First-principles data

| Crystal | Symmetry | System | Method | Remark | Result | experimental value |
|---|---|---|---|---|---|---|
| hexagonal B1 P1 | #187 | - | DFT-PBEsol | - | enthalpy of formation 0.8 eV per atom | B1 P1 (F-43m): formation enthalpy -115.5 kJ/mol (298 K, fluorine combustion calorimetry) |
| AlB2-type TaB2 | P6/mmm | at 3 GPa | DFT-PBE | without LO-TO splitting | highest Γ-point phonon frequency 803 1/cm | - |
| hexagonal Au2 Bi1 Sn1 | #187 | - | MACE-MPA-0 (machine-learned potential) | - | Voigt–Reuss–Hill shear modulus 12.24 GPa; polycrystalline Young's modulus (Hill) 34.62 GPa; c11 81.15 GPa; c12 65.04 GPa; c13 56.60 GPa; c33 88.81 GPa | - |
| cubic In1 W1 | #221 | - | PET-MAD-S 1.6 (machine-learned potential) | - | enthalpy of mixing ΔH_mix with respect to pure Im-3m tungsten and Im-3m indium 944.9 meV atom⁻¹ | - |
| tetragonal As1 B1 O4 | #82 | using the BPO4 cell parameters | rev-vdW-DF2 | - | theoretical minimum direct band gap 4.501 eV | - |
| fluorite-type LuH2 | - | - | DFT-PBE | - | volume 11 Å³/atom | volume 10.62 Å³/atom (diffraction) |
| trigonal Ge1 Ta1 W1 | #156 | - | DFT-r2SCAN | - | c13 160.5 GPa; c33 254.6 GPa; c44 91.74 GPa; ħω_p (directional average) 4.524 eV; Drude plasma frequency for light polarized in the basal plane 4.231 eV; free-carrier plasma energy in the c direction 5.060 eV | - |
| CuPt-ordered In0.5Ga0.5P | - | - | DFT-PBEsol | without LO-TO splitting | highest Γ-point phonon frequency 351 1/cm | In0.5Ga0.5P (alloy, F-43m): highest zone-centre phonon 372 cm⁻¹ (infrared transmission) |
| Al1 N1 | - | +2% (0001) biaxial strain, out-of-plane dimension fixed | RPBE+D3(BJ) | - | theoretical minimum direct band gap 4.027 eV | unstrained Al1 N1 (P63mc): band gap 6.02 eV (298 K, direct) |
| hexagonal Ag1 Al2 Cu1 | #187 | - | DFT-PBEsol | - | volume 15 Å³/atom | - |
| tetragonal C2 Hf1 Si1 | #115 | - | DFT-PBEsol | - | volume 13 Å³/atom | - |
| rosiaite-type PbSb2O6 | - | 12 GPa | LDA (VWN) | - | theoretical energy band gap 1.7 eV | PbSb2O6 (P-31m): optical gap 3.54 eV (taking the edge as indirect, at an unstated temperature, by diffuse reflectance, on a powder) |